Computed values

Within Tersoff (force field), wurtzite gallium(III) arsenide (uniaxial strain ∥ [1-100]: -2.4%, transverse dimensions constant) (remark: without LO-TO splitting) is found to have a highest zone-center phonon frequency of 361 cm⁻¹. When GaAs (P63mc) is measured, the highest zone-centre phonon is 267 cm⁻¹ (nanostructure, Raman scattering at room temperature).
Within MACE-MPA-0 (machine-learned potential), Pb<sub>2</sub>ZrBa<sub>3</sub>O<sub>9</sub> (space group P-3m1) (remark: without LO-TO splitting) is found to have a highest zone-center phonon frequency of 701 cm⁻¹.
Zn<sub>3</sub>Cs<sub>2</sub>N<sub>2</sub>O (space group P6/mmm) was studied in LDA (remark: without LO-TO splitting), where its highest zone-center phonon frequency equals 919 cm⁻¹.
A sheet of SnSe (+2.4% biaxial strain in its plane) was studied in LDA (remark: without LO-TO splitting), where its highest zone-center phonon frequency equals 206 cm⁻¹.
hcp elemental iron (space group P6<sub>3</sub>/mmc) (+2.25% biaxial strain in (10-10), no Poisson relaxation) was studied in PBE (remark: doubtful; without LO-TO splitting), where its highest zone-center phonon frequency equals 277 cm⁻¹.
GaBaLi<sub>3</sub>Te<sub>4</sub> (space group P-43m) (at the lattice parameters of Li<sub>3</sub>SrGaTe<sub>4</sub>) was studied in PET-OMAD-S (machine-learned potential) (remark: without LO-TO splitting), where its highest zone-center phonon frequency equals 368 cm⁻¹.
GaIn<sub>5</sub>As<sub>6</sub> (space group Pm) was studied in PET-OMAD-S (machine-learned potential) (remark: without LO-TO splitting), where its highest zone-center phonon frequency equals 233 cm⁻¹.
Within MACE-MPA-0+D3(BJ) (machine-learned potential), Zr<sub>3</sub>Ag<sub>2</sub>La<sub>2</sub>O<sub>10</sub> (space group I4/mmm) (remark: without LO-TO splitting) is found to have a highest zone-center phonon frequency of 776 cm⁻¹.